First-principles data

Ba3In2O6 (space group I4/mmm), Y substituting for Ba (22-fold site), 1 in 9
functional: r²SCAN+D3(BJ)
calculated largest energy gap near the Fermi level: 1.194 eV
calculated gap between the highest occupied and lowest unoccupied levels: 0.000 eV
expt.: undoped Ba3In2O6 (tetragonal, I4/mmm): band gap = 2.8 eV (powder)

LaTaO4 (space group Cmc21), C(O) defect (site 3 of 4), 1 in every 16 substituted
functional: HSE
remark: doubtful
calculated largest energy gap near the Fermi level: 2.001 eV

SrHfO3 (space group Cmcm), Mg(Sr) defect (4-fold site), 12.5% Mg doping
functional: HSE
calculated largest energy gap near the Fermi level: 5.731 eV
calculated gap between the highest occupied and lowest unoccupied levels: 5.731 eV
expt.: undoped SrHfO3 (cubic perovskite, Pm-3m): band gap = 6.1 eV

HgZn5S3Se3 (space group Pm)
functional: HSE
calculated largest energy gap near the Fermi level: 2.080 eV
calculated gap between the highest occupied and lowest unoccupied levels: 2.080 eV

Mg2Cd5ZnS8 (space group Cm), Mg(i)^0 defect, 32 atoms per supercell
functional: HSE
calculated largest energy gap near the Fermi level: 1.422 eV
calculated gap between the highest occupied and lowest unoccupied levels: 1.422 eV

CaTiGeO5 (space group C2/c), P(O) defect (next to 1 Ge), 1 in every 20 substituted
functional: HSE
calculated largest energy gap near the Fermi level: 1.958 eV
calculated gap between the highest occupied and lowest unoccupied levels: 1.958 eV
net spin magnetic moment per cell: 1 Bohr magnetons
largest single-site spin moment (m_max): 0.389 Bohr magnetons

LiNbO3-type ZnGeO3 (space group R3c)
functional: AM05
calculated largest energy gap near the Fermi level: 1.785 eV
calculated gap between the highest occupied and lowest unoccupied levels: 1.785 eV

Ca2NiWO6 (space group P21/c), Mn(Ni) defect, 1 in every 4 substituted
functional: optPBE-vdW
remark: doubtful: the moment doesn't fit the electron count, so bands are partly filled on this k-mesh
calculated largest energy gap near the Fermi level: 0.461 eV
calculated gap between the highest occupied and lowest unoccupied levels: 0.000 eV